First-principles data

Compound & Symmetry & Case & Method & Remark & Result & lab value \\
\hline
orthorhombic ordered Sn$_{0.75}$Ge$_{0.25}$O$_{2}$ & #71 & In$_\text{Sn}$ (site 2 of 2), on 1 of 6 sublattice sites & r²SCAN+rVV10 & doubtful: it includes the strain energy of another functional's geometry & substitution energy 2.68 eV & - \\
trigonal ordered Ge$_{0.25}$Si$_{0.75}$ & #156 & neutral V$_\text{Si}$ (site 4 of 9), 48-atom supercell, Si-rich conditions & DFT (PBEsol) & doubtful & ΔE$_{f}$ 2.40 eV & - \\
diamond cubic Si & #227 & neutral V$_\text{Si}$, 32-site supercell & DFT (PBEsol) & doubtful: the moment doesn't fit the electron count, so bands are partly filled on this k-mesh & net μ$_{spin}$ per cell 0.665 Bohr magnetons; largest local magnetic moment (spin contribution) 0.038 Bohr magnetons & - \\
orthorhombic HfYC$_{4}$ & #47 & - & PW91 & - & mean density of states in a window of roughly ±0.4 eV centred on E$_{F}$ 0.198 states/eV per atom & - \\
Bi$_{3}$SbSe$_{2}$Te$_{4}$ & - & two-dimensional structure & DFT (PBEsol) & doubtful & ionization energy 5.69 eV & - \\
MoSeTe & R3m & sheet, 2 layers & optB88-vdW & - & calculated electronic band gap 0.71 eV & - \\
monoclinic Al$_{3}$Ga$_{2}$InN$_{6}$ & #8 & neutral V$_\text{Ga}$ (site 2 of 2), 36-site supercell & PBE+D3(BJ) & - & net μ$_{spin}$ per cell 3 Bohr magnetons; largest local magnetic moment (spin contribution) 0.476 Bohr magnetons & - \\
trigonal GeBi$_{3}$SbTe$_{7}$ & #156 & - & rev-vdW-DF2 & - & unit-cell edge length a 4.367 angstrom; c-axis lattice parameter 23.91 angstrom & - \\
monoclinic ordered PbS$_{0.8}$Se$_{0.2}$ & #12 & (100)-oriented surface, 12.3-Å-thick slab & r2SCAN meta-GGA & - & electron affinity (EA) 3.72 eV & - \\
rhombohedral ordered Ge$_{0.1}$Si$_{0.9}$ & #160 & neutral Si$_\text{Ge}$, 40-site supercell & DFT (PBEsol) & - & mean radial displacement of the defect's first coordination shell (positive outward) -0.034 angstrom; maximum atomic displacement in the host lattice 0.042 angstrom & - \\
MnS2 & Fd-3m & (001) surface, 9.3 Å film & DFT (PBEsol) & - & average nearest-neighbour interatomic distance 2.247 angstrom; film thickness measured between the outermost atomic centers 6.941 angstrom; shortest interatomic distance d$_{min}$ 2.178 angstrom & - \\
orthorhombic VOTe & #65 & (100)-oriented surface, 12.8-Å-thick slab & DFT (PBE) & - & average nearest-neighbour interatomic distance 2.124 angstrom; film thickness measured between the outermost atomic centers 11.86 angstrom; shortest interatomic distance d$_{min}$ 1.753 angstrom & - \\
NaCl-type ScSb & - & (001)-oriented surface, 17.7-Å-thick slab & DFT (PBE) & - & surface energy σ 0.53 J m-2 & - \\
2H-TaS$_{2}$ & - & - & PBE+D3(BJ) & doubtful & mean density of states in a window of roughly ±0.4 eV centred on E$_{F}$ 0.619 states/eV per atom & - \\
α-NaS & #189 & (10$\bar{1}$0)-oriented surface, 4.4-Å-thick slab & DFT (PBE) & - & electron affinity (EA) 2.36 eV & - \\
monoclinic Ni$_{3}$Fe$_{2}$ & #12 & (100)-oriented surface, 7.1-Å-thick slab & DFT (PBEsol) & - & average nearest-neighbour interatomic distance 2.395 angstrom; film thickness measured between the outermost atomic centers 6.164 angstrom; shortest interatomic distance d$_{min}$ 2.369 angstrom & - \\
Ag2Ga & P-62m & - & DFT (PBE) & - & ΔE$_{f}$ -0.06 eV/atom & - \\
hcp Lu & - & - & DFT (PBE) & - & unit-cell edge length a 3.510 angstrom; c-axis lattice parameter 5.465 angstrom; density 9.963 g/cm3; average nearest-neighbour interatomic distance 3.402 angstrom; shortest interatomic distance d$_{min}$ 3.402 angstrom & a = 3.503, c = 5.551 Å (hcp), density 9.84 g/cm³ (hcp) \\
tetragonal Ni$_{3}$Pt$_{2}$Co$_{3}$ & #99 & - & LAK & doubtful: it includes the strain energy of another functional's geometry & ΔE$_{f}$ -0.14 eV/atom & - \\
rhombohedral ordered MnS$_{0.5}$Te$_{0.5}$ & #160 & - & DFT (PBE) & - & mean density of states in a window of roughly ±0.2 eV centred on E$_{F}$ 0.533 states/eV per atom; mean Fermi velocity ⟨v$_{F}$⟩ 1.783 10⁵ m/s; spin polarization near E$_{F}$ -48.77 %; largest local magnetic moment (spin contribution) 4.346 Bohr magnetons & - \\
hexagonal Cs$_{3}$HBr$_{2}$ & #187 & (11$\bar{2}$0)-oriented surface, 9.8-Å-thick slab & PBE+D3 & - & ionization energy 3.47 eV & - \\
tetragonal SnSb & #119 & (100)-oriented surface, 12.1-Å-thick slab & optB88-vdW & - & E$_{vac}$ − E$_{F}$ 4.28 eV & - \\
tetragonal Ru$_{2}$ThGe$_{2}$ & #139 & - & r²SCAN+rVV10 & - & mean density of states in a window of roughly ±0.2 eV centred on E$_{F}$ 0.439 states/eV per atom & - \\
trigonal V$_{2}$C & #164 & - & DFT (PBEsol) & - & ΔE$_{f}$ -0.54 eV/atom & V2C (phase not stated): formation enthalpy -147.4 kJ/mol \\
rhombohedral ordered In$_{0.25}$Ga$_{0.5}$Al$_{0.25}$Sb & #160 & - & r2SCAN meta-GGA & - & unit-cell edge length a 4.419 angstrom; c-axis lattice parameter 43.39 angstrom & - \\
CsCl-type RbCl & - & - & PBEsol+D3 & - & ΔE$_{f}$ -2.31 eV/atom & RbCl (Fm-3m): formation enthalpy -2.231 eV/atom (298 K, thermochemical table) \\
monoclinic InSc$_{2}$N$_{3}$ & #12 & (100)-oriented surface, 20.4-Å-thick slab & DFT (PBE) & doubtful: it includes the strain energy of another functional's geometry & surface energy σ 0.87 J m-2 & - \\
monoclinic ScYN$_{2}$ & #12 & (010)-oriented surface, 8.3-Å-thick slab & DFT (PBE) & - & electron affinity (EA) 2.17 eV & - \\
rhombohedral BiI$_{3}$ & #148 & two-dimensional structure, 1-layer-thick film & DFT-LDA & - & ionization energy 6.76 eV & BiI3 (R-3): ionisation energy 6 eV (film, ultraviolet photoelectron spectroscopy) \\
rhombohedral Ag$_{3}$Au & #166 & (11$\bar{2}$0)-oriented surface, 7.2-Å-thick slab & PET-OMat-S (machine-learned potential) & - & surface energy σ 0.86 J m-2 & - \\
ZrWC2 & P-6m2 & - & optB88-vdW & - & calculated electronic band gap 0.00 eV & - \\
hcp Zn & - & (0001)-oriented surface, 12.3-Å-thick slab & DFT (PBE) & - & surface energy σ 0.33 J m-2 & surface energy 0.575 J/m² (hcp, single crystal, (0001) face, cleavage) \\